{"compound": "WTiC", "space_group": "R3m", "method": "PET-MAD-S 1.6 (machine-learned potential)", "cell volume per atom [Å^3/atom]": 12.5}
{"compound": "Cd₃NSb", "space_group": "#47", "method": "PET-OMAD-S (machine-learned potential)", "VRH shear modulus G [GPa]": 19.26, "isotropic Young's modulus in the Voigt–Reuss–Hill (VRH) scheme [GPa]": 52.38, "maximum zone-centre phonon frequency ω_max of the modelled cell [1/cm]": 396.0}
{"compound": "ordered W₀.₂₅Mo₀.₇₅Se₀.₅Te₁.₅", "space_group": "#8", "system": "-1.5% uniaxial strain along [010], other dimensions held", "method": "rev-vdW-DF2", "mean nearest-neighbour (NN) spacing [Å]": 2.635, "minimum first-shell distance around W [Å]": 2.544, "maximum first-shell W–neighbour separation r_max [Å]": 2.730}
{"compound": "ordered PtGe₀.₅Si₀.₅", "space_group": "#31", "method": "DFT-PBEsol", "N(E) within ~0.2 eV of E_F [states/eV per atom]": 0.237}
{"compound": "B2 potassium bromide", "system": "at 4 GPa", "experiment": "KBr (Fm-3m) at ambient pressure: optical gap = 6.7 eV (lowest absorption peak)", "method": "HSE06@PBE", "theoretical VBM–CBM gap [eV]": 5.88}
{"compound": "corundum-type gallia", "system": "+0.5% biaxial strain in the (0001) plane", "experiment": "unstrained Ga2O3 (α (corundum), R-3c): smallest direct gap = 5.3 eV", "method": "HSE06@PBE", "theoretical E_g (direct) [eV]": 4.035}
{"compound": "NbTaO₅", "space_group": "#26", "method": "DFT-r2SCAN", "cell volume per atom [Å^3/atom]": 17.2}
{"compound": "ordered YSc₁.₅In₀.₅N₃", "space_group": "#8", "system": "-2.4% biaxial strain in the (001) plane", "method": "DFT-PBE", "cell volume per atom [Å^3/atom]": 12.4}
{"compound": "CuPt-ordered GaP₀.₅As₀.₅", "method": "MS2", "remark": "doubtful: it includes the strain energy of another functional's geometry", "E_form [eV atom⁻¹]": -0.37}
{"compound": "1T-vanadium(IV) telluride", "space_group": "#164", "experiment": "a = 3.689, c = 6.405 Å (CdI2 type)", "method": "PBE+D3(BJ)", "mass per unit volume [g/cm³]": 7.231, "mean nearest-neighbour (NN) spacing [Å]": 2.676, "cell length a [Å]": 3.575, "lattice parameter c [Å]": 6.353, "mean distance between the vanadium site and the 6 closest atoms [Å]": 2.676}
{"compound": "Ti2NiSn", "space_group": "Ama2", "system": "on the lattice of Mn2NiSn", "method": "DFT-PBE", "Fermi-level density of states [states/eV per atom]": 0.812}
{"compound": "ZnFeO₂", "space_group": "#12", "system": "on the lattice of FeNiO2", "method": "revPBE", "magnetic moment per atom [μB/atom]": 0.00}
{"compound": "As2Sb2SeTe5", "space_group": "Cm", "method": "DFT (LDA)", "cell volume per atom [Å^3/atom]": 28.5}
{"compound": "zirconium orthogermanate", "space_group": "#12", "experiment": "ZrGeO4 (I41/a): bulk modulus = 238 GPa", "method": "MACE-MPA-0 (machine-learned potential)", "K_0 [GPa]": 128}
{"compound": "scandium(III) chloride", "space_group": "#148", "system": "+3% biaxial strain in the (0001) plane", "experiment": "unstrained ScCl3 (R-3): volume = 26.11 Å³/atom (293 K, diffraction)", "method": "DFT (LDA)", "cell volume per atom [Å^3/atom]": 24.5}
{"compound": "Heusler InCo₂Fe", "space_group": "#225", "system": "+2% uniaxial strain along [111], other dimensions held", "method": "DFT-PBE", "remark": "doubtful", "N(E) within ~0.2 eV of E_F [states/eV per atom]": 0.376, "spin polarization near E_F [%]": 9.84}